rev-vdW-DF2 gives monoclinic Mo$_{2}$ZrO$_{8}$ (space group C2/m) an E$_{form}$ of -2.53 eV/atom.

MACE-MPA-0 (machine-learned potential) gives monoclinic SnPt$_{2}$GeSe$_{2}$ (space group P2$_{1}$) ((001) in-plane biaxial strain of -1.5%) a strain energy of 5.882 meV per atom and a mean in-plane stress (negative in compression) of -3.209 GPa.

When PdTiGe (P-62m) at ambient pressure is measured, the volume is 15.52 Å³/atom (293 K, diffraction). OFR2 gives orthorhombic PdTiGe (space group Pnma) (pressure: 20 GPa) a mean atomic volume of 13.9 A^3/atom.

DFT-r2SCAN gives Na2BrI (space group Imma) a mean atomic volume of 30.2 A^3/atom.

HISS predicts that K5AgO2Se (space group P4/mmm) (-1% uniaxial strain along [001]) has a calculated band gap E$_{g}$ of 3.28 eV.

In experiments on AgCNS (C2/c), the band gap is 3.4 eV (powder, nanostructure, diffuse reflectance). DD-RSH-CAM predicts that orthorhombic AgCNS (space group Pnnm) has a calculated band gap E$_{g}$ of 4.76 eV.

In the lab, unstrained ZrGe2 (oC12 (ZrSi2), Cmcm) shows a band gap of 0 eV (a metal, no gap). OFR2 gives ZrGe2 (space group P6222) (on the lattice of TiGe2) a calculated band gap E$_{g}$ of 0.00 eV.

DFT-PBEsol gives monoclinic Bi$_{2}$NaLiS$_{4}$ (space group P2/m) (same cell size and shape as LiNaBi$_{2}$Se$_{4}$) a Debye characteristic temperature from elastic data of 207.2 K.